First-principles data

monoclinic GeSiN2O (space group Cm, no. 8), (001) in-plane biaxial strain of -1.2%
functional: PBEsol
lattice constant a: 10.07 Å
lattice constant b: 2.949 Å
lattice constant c: 4.799 Å
density: 3.789 g/cm³
mean distance to the nearest neighbour: 1.701 Å
longest distance from Ge to its first shell of neighbours: 1.840 Å

orthorhombic Zr2LaKO6 (space group Amm2, no. 38)
functional: PBEsol
hole mass (harmonic mean over directions): 1.387 m_e

rhombohedral ordered Mg0.2Zn0.8S0.6Se0.4 (space group R3m, no. 160), (0001) in-plane biaxial strain of -2.4%
functional: rSCAN
mean electron mass: 0.19 electron masses

Heusler SnCuRh2, (001) in-plane biaxial strain of +2.4%
functional: LDA
volume: 14 Å³ per atom
experiment: unstrained SnCuRh2 (Fm-3m): volume = 14.51 Å³/atom (diffraction)

cubic MoLaMgTlO6 (space group F-43m, no. 216)
functional: PBE
theoretical band gap: 1.1 eV

monoclinic ordered In0.5Ga0.5P (space group Cm, no. 8)
functional: GFN1-xTB (tight binding)
volume: 24 Å³ per atom

high-temperature hexagonal CuCsCl3 (space group P6_3/mmc, no. 194)
functional: LDA
density of states within about 0.2 eV of the Fermi level: 0.889 states/eV per atom
spin polarisation near the Fermi level: -86.49 %
largest spin moment on one atom: 0.517 μB
experiment: CuCsCl3 (phase not stated): ordered moment = 0.58 μB (for Cu, 4.2 K, neutron diffraction)

trigonal ordered TaW1.5Mo0.5N3 (space group P3m1, no. 156), (11-20) in-plane biaxial strain of +2%
functional: PBE
volume: 13 Å³ per atom

monoclinic VTa3O10 (space group Pm, no. 6), (001) in-plane biaxial strain of +1%
functional: PBE
longest distance from V to its first shell of neighbours: 1.761 Å
strain normal to the (001) plane: -0.821 %

trigonal ordered In0.25Ga0.75Se0.5S0.5 (space group P3m1, no. 156), +2% uniaxial deformation along [11-20]
functional: PBE+D3(BJ)
volume: 24 Å³ per atom

tetragonal NbHfC2 (space group P4/mmm, no. 123)
functional: r²SCAN
bulk modulus: 278 GPa

NbSe2, two-dimensional crystal, isotropic in-plane strain of -0.5%
functional: PBEsol
lowest optical phonon at the zone centre (negative if imaginary): 130.6 cm⁻¹

hexagonal CdS (space group P6_3mc, no. 186), initial space group P63mc
functional: revPBE+D3(BJ)
remark: doubtful: it includes the strain energy of another functional's geometry
energy of formation: -0.7 eV per atom
experiment: CdS (α, wurtzite, P63mc): formation enthalpy = -34.5 kcal/mol, or -0.748 eV/atom (298 K)

monoclinic TiCl4 (space group P2/c, no. 13)
functional: PBE0
theoretical smallest direct gap: 4.529 eV

NaLiClBr (space group R3m), -0.75% uniaxial strain along [0001]
functional: GW (G0W0@PBE)
theoretical band gap: 7.0 eV

spinel CdIn2O4 (space group Fd-3m), on the lattice of ZnIn2O4
functional: PBE
Poisson's ratio (Hill average): 0.414
longitudinal speed of sound in a polycrystal: 5.705 km/s
transverse speed of sound in a polycrystal: 2.184 km/s
elastic Debye temperature: 311.7 K

GaSe, two-dimensional crystal
functional: HSE06@PBE
theoretical smallest direct gap: 3.053 eV

trigonal SnMoS3Se (space group P3m1, no. 156)
functional: PBE+D3(BJ)
density: 5.356 g/cm³
mean distance to the nearest neighbour: 2.526 Å
lattice constant a: 3.395 Å
lattice constant c: 24.22 Å
mean distance from the Sn site to its 6 nearest neighbours: 2.591 Å

ScSbSeTe2, two-dimensional crystal, isotropic in-plane strain of +4%
functional: r²SCAN
remark: doubtful
ionization potential: 5.8 eV

PtFeNi6 (space group Cmmm)
functional: SevenNet-0 (machine-learned potential)
shear modulus (Hill average): 55.67 GPa
Young's modulus (Hill average): 153.6 GPa

rhombohedral LaBa2SbO6 (space group R-3, no. 148), biaxially strained by +2% in the (0001) plane, cell otherwise fixed
functional: LDA
energy relative to the unstrained cell: 11.41 meV/atom
mean in-plane stress, positive in tension: 5.916 GPa

tetragonal CuSr2O4 (space group I4/mmm, no. 139), +3% strain along [001], no Poisson relaxation
functional: PET-OMat-S (machine-learned potential)
energy relative to the unstrained cell: 6.826 meV/atom
uniaxial stress, positive in tension: 4.960 GPa

Mn5FeSn2 (space group Amm2)
functional: r²SCAN
net moment: 2.7 μB per atom

orthorhombic Mg3PAs (space group Pmm2, no. 25), (010) in-plane biaxial strain of +3%
functional: HSEsol
theoretical smallest direct gap: 1.868 eV

tetragonal ordered Hf0.5Zr0.5N (space group P4/mmm, no. 123), external pressure of 9 GPa
functional: SevenNet-0 (machine-learned potential)
remark: without LO-TO splitting
top optical phonon: 395 cm⁻¹

orthorhombic PdIrGe2 (space group Pmc2_1, no. 26)
functional: PBE
energy of formation: -0.4 eV per atom

monoclinic ordered Hf0.5Zr0.5O2 (space group Pc, no. 7), (001) in-plane biaxial strain of +1.6%
functional: PBEsol
hole mass (harmonic mean over directions): 1.614 m_e
energy relative to the unstrained cell: 7.292 meV/atom
mean in-plane stress, positive in tension: 6.889 GPa

orthorhombic WTa2Ge6 (space group C222, no. 21)
functional: PET-MAD-S 1.6 (machine-learned potential)
volume: 16 Å³ per atom

VSiC2 (space group P63mc)
functional: PET-OMat-S (machine-learned potential)
bulk modulus: 194 GPa

rhombohedral BAl5N6 (space group R32, no. 155)
functional: MACE-MPA-0+D3(BJ) (machine-learned potential)
energy of formation: -1.3 eV per atom

NaBiS2 (space group R-3m), -0.8% biaxial strain in the (0001) plane
functional: r2SCAN+D3(BJ)
remark: doubtful
hole mass (harmonic mean over directions): 1.240 m_e

ZrCrMnOs (space group I-4m2)
functional: PBE
net moment: 0.0 μB per atom